Calculated properties

## TiNbGe in P-62m
PET-OMAD-S (machine-learned potential) results
lowest Γ-point phonon frequency excluding acoustic modes (imaginary reported as negative): 120.1 cm⁻¹

## La2PdAgGe2 in No. 187
vdW-DF-cx results
DOS near EF (about ±0.2 eV): 0.633 states/eV per atom

## Rh3CoGa2 in P2/m
SevenNet-l3i5 (machine-learned potential) results
bulk modulus B0: 204 GPa

## Ag2HgSnS3Se in No. 8, uniaxial [010] strain of +2%, laterally clamped
DFT-PBEsol results
lowest Γ-point phonon frequency excluding acoustic modes (imaginary reported as negative): 25.55 cm⁻¹

## Ba6SSe3Te2 in C2/m
AM05 results
remark: doubtful: it includes the strain energy of another functional's geometry
formation energy per atom: -1.92 eV/atom

## ZnNbPt2 in No. 123, same cell size and shape as MgNbPt2
DFT-PBEsol results
lowest Γ-point phonon frequency excluding acoustic modes (imaginary reported as negative): 81.99 cm⁻¹

## AlPS3Se in No. 1, biaxially strained by -0.8% in the (001) plane
DFT-r2SCAN results
strain energy Es: 0.212 meV per atom
direction-averaged in-plane stress σip (positive for tension): -0.176 GPa

## Ra2YPO6 in No. 225
DFT-r2SCAN results
lowest Γ-point phonon frequency excluding acoustic modes (imaginary reported as negative): 112.6 cm⁻¹
mean high-frequency relative permittivity: 4.224
directionally averaged long-wavelength refractive index: 2.055
ne − no: 0.000

## VNbP2 in No. 26, same cell size and shape as VWP2
DFT-PBEsol results
remark: doubtful
room-temperature resistivity: 54.1 μΩ·cm

## NbMnGa in I4mm
DFT-r2SCAN results
remark: doubtful: it relaxed to a cell whose proportions differ from the given one's by over 8%
longitudinal sound speed in the polycrystalline material: 4.917 km/s
polycrystalline transverse sound velocity: 2.595 km/s
elastic-constant Debye temperature TD: 347.4 K

## Pb3CdSn2Te6 in No. 38
HISS results
remark: doubtful
theoretical band gap: 0.24 eV

## ordered Al0.75In0.25Se in No. 221, -0.8% strain applied along the [110] axis
TM results
remark: doubtful
DOS near EF (about ±0.2 eV): 0.470 states/eV per atom

## Ti2NbAl5 in Pmm2
MS-B86bl results
formation energy per atom: -0.40 eV/atom

## BaN2 in C2/c
PET-MAD-S 1.6 (machine-learned potential) results
remark: without LO-TO splitting
highest optical phonon frequency at Γ: 1595 cm⁻¹

## Ta3VWCr in No. 44
DFT-PBEsol results
bulk modulus B0: 228 GPa

## AlVO4 in No. 216, biaxially strained by -1% in the (001) plane
DFT-HSE06 results
mass per unit volume: 1.905 g cm⁻³
mean nearest-neighbor separation: 1.693 Å
shortest bond length from V to its first coordination sphere: 1.684 Å
longest V–neighbour distance in the first coordination sphere: 1.684 Å
relative change in the (001) interplanar spacing: 1.489 %

## MgGeN2 in No. 166
SOGGA results
remark: doubtful: the gap is so narrow that the bands may be inverted
orientationally averaged effective hole mass (harmonic average): 0.968 m0

## Ta2VN3 in No. 190
DFT-HSE06 results
DOS near EF (about ±0.4 eV): 0.143 states/eV per atom
VRH shear modulus G: 196.2 GPa
Young's modulus (Voigt–Reuss–Hill average): 489.4 GPa
elastic constant C11: 562.9 GPa
elastic constant C12: 234.6 GPa
elastic constant C13: 149.7 GPa

## ZnO in No. 156
BEEF-vdW results
atomic volume: 12.6 Å3/atom
expt.: ZnO (P63mc): volume 11.90 Å³/atom (298 K, diffraction)

## Sr3Mg2As4 in No. 12
DFT-PBEsol results
bulk modulus B0: 46 GPa

## ordered LiCl0.5Br0.5 in No. 166
DFT-r2SCAN results
theoretical band gap: 6.01 eV

## SrGe2S3 in No. 164
optB88-vdW results
formation energy per atom: -1.02 eV/atom

## WZ InAs, biaxially strained by -3% in the (0001) plane
DFT-PBEsol results
remark: without LO-TO splitting
highest optical phonon frequency at Γ: 223 cm⁻¹
expt.: InAs (P63mc): highest zone-centre phonon 217.2 cm⁻¹ (nanostructure, 78 K, Raman scattering)

## MgAu2Se4 in I41/a
DFT-PBEsol results
remark: doubtful: the gap is so narrow that the bands may be inverted
CBM effective mass: 0.53 m0